DFT results

Within r2SCAN+rVV10, LaNiC2 [Amm2] is found to have a free-carrier plasma frequency along the direction where it is highest of 3.78 eV and a range of the plasma energy ħω_p over all directions (highest minus lowest) of 1.16 eV. TiPN3 [C2/c] (temperature: 300, grain: 20) was studied in Boltzmann equation in PET-MAD, on a structure that the potential relaxed and DFT didn't, where its coherence (tunnelling) conductivity normalised to total κL at 300 K (BTE, MLIP force constants) equals 3 %, its proportion of heat-carrying phonon scattering due to 4-phonon interactions at 300 K (Peierls-Boltzmann equation, machine-learning force field) equals 3 %, its MFP below which phonons contribute 50% of κ_lat at 300 K (ML potential, BTE) equals 91.5 nm and its mean LTC in 20 nm grains at 300 K from Boltzmann transport calculations using a machine-learned force field equals 5.05 W/m·K. Within GW (G0W0@r2SCAN), Ge2P2S6 [Pc] (start: r²SCAN) is found to have a calculated energy band gap of 3.28 eV. PbSeO4 [Pmn21] was studied in DD-r2SCANH with spin-orbit coupling, where its calculated energy band gap equals 5.60 eV. Measurements on PbSeO4 (P21/c) find a band gap of 4.3 eV (powder, diffuse reflectance). Within phonons alone in PBEsol, at 300 K, LaAu2 [I4/mmm] is found to have an electron mean free path at 300 K of 6.9 nm. Within r2SCAN, Pt2B [Pnnm] is found to have a magnetic moment of 0.00 μB per atom. SnCl3 [P312] was studied in r2SCAN, where its density equals 2.83 g/cm³, its E_hull (compound itself excluded from the hull) equals 12 meV atom⁻¹ and its cohesive energy equals 2.91 eV atom⁻¹. RbGa7 [R-3m] was studied in r2SCAN+rVV10, from the Fermi surface, where its mean plasma energy ħω_p equals 2.48 eV. Within r2SCAN, CuZn2RhO4 [R-3m] is found to have a formation energy from the elements of -1.20 eV atom⁻¹. Within the learned potential PET-MAD, at its own relaxed structure and not DFT's, NbMo2C [I4/mmm] is found to have a MLIP-relaxed volume of 13.97 Å3/atom, a MLIP formation energy of the MLIP-relaxed structure of -0.259 eV atom⁻¹ and a ML-predicted energy above hull at the ML-relaxed geometry of 76 meV atom⁻¹. RaPoO3 [R3c] was studied in r2SCAN, where its hole effective mass in the heaviest direction equals 0.68 m₀, its hole density-of-states effective mass equals 0.60 m₀, its energy separation to the next band at the valence band maximum equals 1.60 eV and its smallest separation ΔE_min to the next band for near-edge hole states equals 1.49 eV. Within r2SCAN, Rb2Sr2W3O12 [R-3m] is found to have a magnetic moment of 0.00 μB per atom.